1. tetragonal In₂GeTe in I4̄2d: MACE-MPA-0 (machine-learned potential) volume per atom 34 Å³/atom
2. cubic SnS₂ (tin disulfide) in Fd3̄m, uniaxial strain ∥ [001]: -2.4%: DFT-r2SCAN volume per atom 23 Å³/atom
3. trigonal MgYAu₂Cd₂ in P3̄m1, (0001) in-plane biaxial strain of +1.5%: AM05 volume per atom 21 Å³/atom
4. periclase (magnesium oxide): DFT (LDA) volume per atom 9 Å³/atom [experiment: volume = 9.34 Å³/atom (300 K, diffraction)]
5. monoclinic NOCl (nitrosyl chloride) in P2₁/c, under 4 GPa pressure: rVV10 volume per atom 16 Å³/atom
6. NiAl4Sn in P4/mmm: TM volume per atom 18 Å³/atom
7. YCuS2 in P2/m: mBEEF volume per atom 21 Å³/atom [experiment: YCuS2 (Pnma): volume = 21.06 Å³/atom (diffraction)]
8. HfSeH2 in R-3m, -1% biaxial strain in the (0001) plane: r2SCAN+rVV10 volume per atom 13 Å³/atom
9. cubic Ti₄O in Pm3̄m: WC volume per atom 14 Å³/atom
10. trigonal ScAlWO₆ in P3̄1c: PET-OMat-S (machine-learned potential) volume per atom 11 Å³/atom
11. tetragonal Ca₂MgNP in P4/mmm: SCAN volume per atom 19 Å³/atom
12. orthorhombic SrCuO₂, under 2.5 GPa pressure: DFT-HSE06 volume per atom 14 Å³/atom